Simulation summary

1. cobalt ludwigite (Co3O2(BO3)), compare: mixture: DFT (PBEsol) V0 (PBEsol) 8.73 Å³/atom, E_f (PBEsol) -1.268 eV/atom, highest PBEsol on-site magnetic moment 2.26 μB [experiment: volume = 9.47 Å³/atom (diffraction)]
2. Bi2TiO5 (bismuth titanium oxide) [Cmc2_1], compare: mixture: DFT (PBEsol) V0 (PBEsol) 15.09 Å³/atom, E_f (PBEsol) -1.971 eV/atom